Calculated properties

At the PBEsol0 level, Zn5S2Se2Te (space group I-4m2) ([001] axis strained uniaxially by +1%) shows a calculated VBM–CBM gap of 2.70 eV.
According to DFT-PBE, AuScCl4 (space group C2/m) has a calculated VBM–CBM gap of 0.99 eV.
In the lab, Al3GaO6 (alloy, R-3c) shows a band gap of 7.88 eV (film, XPS energy-loss onset). According to HSE06@PBE, Al3GaO6 (space group R-3) (+1% biaxial strain in the (0001) plane) has a calculated VBM–CBM gap of 6.42 eV.
In experiments on HfTiO4 (orthorhombic, Pbcn), the optical gap is 3.42 eV (film, as deposited, indirect allowed transition, XPS Hf:Ti 0.48:0.52, optical absorption). According to r2SCAN+rVV10, HfTiO4 (space group P21) has a calculated VBM–CBM gap of 2.92 eV.
At the PBE0 level, W2SeTe3 (space group P3m1) (under 2 GPa) shows a calculated VBM–CBM gap of 1.52 eV.
At the LAK level, Pt3Cu (space group Pmmm) shows a calculated VBM–CBM gap of 0.00 eV.
According to rSCAN, Hg3SnSe2Te2 (space group Pmmm) has a calculated VBM–CBM gap of 0.00 eV.
According to PBE0@PBE, HfZr3O8 (space group Pmm2) has a calculated VBM–CBM gap of 6.90 eV.
According to DFT (LDA), InGa2P3 (space group I-4m2) (keeping the InGa2As3 lattice) has a calculated VBM–CBM gap of 0.26 eV.
At the DFT (r2SCAN) level, Ta3Nb2N5 (space group Amm2) shows a calculated VBM–CBM gap of 0.00 eV.
According to DFT (LDA), spinel Na2WO4 ((001)-plane biaxial strain: +1.6%) has a calculated VBM–CBM gap of 4.60 eV.
At the DFT-PBE level, K4ZnCSe (space group R3m) ((0001)-plane biaxial strain: -2%) shows a calculated VBM–CBM gap of 0.00 eV.
At the hybrid DFT (HSE06) level, Be2AlN2Cl (space group P-6m2) shows a calculated VBM–CBM gap of 2.07 eV.
Experiment gives TiSe2 (P-3m1) a band gap of 0.08 eV (1T, normal (undistorted) phase, single crystal, ARPES). According to rev-vdW-DF2, 1T-TiSe2 (space group P-3m1) has a calculated VBM–CBM gap of 0.00 eV.
According to DFT-PBE, Sc5AlN6 (space group P31m) (keeping the Ga5AlN6 lattice) has a calculated VBM–CBM gap of 2.88 eV.
At the hybrid DFT (HSE06) level, In5GaN6 (space group P3m1) shows a calculated VBM–CBM gap of 0.86 eV.